Calculated properties

GGA-PBEsol predicts that AgAlS2 (P3m1) has a lattice constant a of 3.496 Å, a lattice constant c of 6.754 Å, a density of 4.623 g/cm³, a mean distance to the nearest neighbour of 2.397 Å and a shortest distance between two atoms of 2.370 Å. Measurements on AgAlS2 (P3m1) find a = 3.5, c = 6.84 Å (diffraction). Measurements on AgAlS2 (chalcopyrite, I-42d) find a density of 3.94 g/cm³.
LAK gives a sheet of HfSeS (P3m1) (2 ML) an electron affinity of 4.9 eV.
r²SCAN+D3(BJ) gives a sheet of Hf2SSe3 (Pm) (number of layers: 1) an electron affinity of 5.0 eV.
RPBE gives K2PdAs2 (Cmcm) (remark: doubtful: it includes the strain energy of another functional's geometry) a formation energy of -0.5 eV/atom.
SevenNet-0 (machine-learned potential) predicts that O-site N (4-fold site) in monoclinic HfO2 (P21/c) (site fraction 1/16) has a substitution energy of 5.2 eV.
HSE06@PBE predicts that the (001) surface of YNbO4 (P2/c) (7.9 Å film) has an ionization potential of 8.4 eV.
GGA-PBEsol predicts that neutral In on the N site (site 1 of 6) in InGa3Al2N6 (P3m1) (36-atom host supercell) has a mean outward shift of the defect site's first shell of neighbours of 0.442 Å and a largest shift of a host atom of 0.824 Å.
SevenNet-0 (machine-learned potential) gives ZrNiSi2 (Pmn21) (remark: without LO-TO splitting) a highest zone-center phonon of 373 cm-1.